Calculated properties

KNaH₂Te₂ (space group Pm), +2.4% uniaxial strain parallel to [010] by GLLB-SC → computed lowest direct bandgap 4.397 eV
KScHf₂O₆ (space group I-42m) by LAK → hole effective mass (harmonic mean over directions) 1.263 mₑ
Ti₃AlC₂ MAX phase, -1.5% uniaxial strain parallel to [0001] by GGA-PBE → N(E) within ~0.4 eV of E_F 0.319 states/eV per atom, E(ε) − E(0) 2.836 meV per atom, stress along the uniaxial loading direction (positive for tension) -4.203 GPa
HfN (space group P6₃/mmc) by PET-OMat-S (machine-learned potential) → V/N 11.7 Å³/atom [expt.: HfN (Fm-3m): volume = 11.53 Å³/atom (diffraction)]
FeCo₂NiB₂ (space group Cm), biaxial ε_∥ = +1%, (010) plane by GGA-PBEsol → N(E) within ~0.2 eV of E_F 1.092 states/eV per atom, electron spin polarization in an energy window around E_F -46.58 %, maximum site-projected spin moment 1.928 μ_B, E(ε) − E(0) 2.199 meV per atom, average in-plane normal stress (+ tensile, − compressive) 3.858 GPa
Re₄SSe₅Te₂ (space group Pm) by PBE+D3(BJ) → N(E) within ~0.4 eV of E_F 0.300 states/eV per atom
Sn₃P₄ (space group P6₃/m) by PET-OMAD-S (machine-learned potential) → bulk elastic modulus 38 GPa
Cd₂Hg₂SeTe₃ (space group R3m) by PET-MAD-S 1.6+D3(BJ) (machine-learned potential) → V/N 33.2 Å³/atom